Simulation summary

Task: estimate the HSE06@PBE result for orthorhombic Al3AsP2 (space group Imm2).
Answer: computed band gap 2.18 eV

Task: estimate the PBE0@PBE result for monoclinic palladium(II) bromide (space group C2/c) ([001]–[010] shear strain: +3.6%).
Answer: computed band gap 2.44 eV

Task: estimate the DFT (PBEsol) result for tetragonal yttrium tantalate (space group P-4m2) (7.5 GPa).
Answer: computed band gap 2.35 eV
Measurements on YTaO4 (phase not stated) find an optical gap of 5.1 eV (undoped, absorption and luminescence spectra).

Task: estimate the HSE06 hybrid DFT result for tetragonal HgMgTe4Zn2 (space group P-4m2) ([100] axis strained uniaxially by -1.5%).
Answer: computed band gap 1.41 eV

Q: What does HSE06@PBE give for monoclinic Bi2Ge2Te5 (space group Cm) (ε_biax = +2% in the (010) plane) (remark: doubtful: the k-points may have missed a band edge, or a crossing of bands)?
A: The computed band gap is 0.61 eV.

Q: What does PBE0@PBE give for hexagonal MoS4W (space group P-6m2) ([1-100] axis strained uniaxially by +2%)?
A: The computed band gap is 1.93 eV.
In experiments on unstrained MoS4W (alloy, P63/mmc), the band gap is 1.4 eV (photoluminescence at ambient conditions).

Q: What does PBE0 give for YScGaN3 (space group P3m1)?
A: The computed band gap is 2.60 eV.

Q: What does GW (G0W0 from PBEsol) give for wurtzite MgTe (space group P63mc) (-3.6% biaxial strain in the (0001) plane, other dimensions held)?
A: The computed band gap is 3.94 eV.
Experiment gives unstrained MgTe (β, wurtzite, P63mc) a band gap of 3.49 eV (direct).

Task: estimate the DFT (PBE) result for hexagonal AlInN2 (space group P-6m2) (8 GPa).
Answer: computed band gap 0.84 eV
Experiment gives Al0.5In0.5N (alloy, wurtzite, P63mc) an optical gap of 2.56 eV (film, sputtered on sapphire, degenerate n-type 10^20-10^21 cm-3, Burstein-Moss shifted).

Task: estimate the DFT (PBEsol) result for rhombohedral AlGaIn2O6 (space group R3).
Answer: computed band gap 2.12 eV

Task: estimate the DFT (PBE) result for delta-WN (space group P-6m2) (-3% biaxial strain in the (0001) plane).
Answer: computed band gap 0.00 eV

Q: What does DFT (PBE) give for tetragonal Fe2MnNi8Pd (space group P4mm) ([001] axis strained uniaxially by +0.75%)?
A: The computed band gap is 0.00 eV.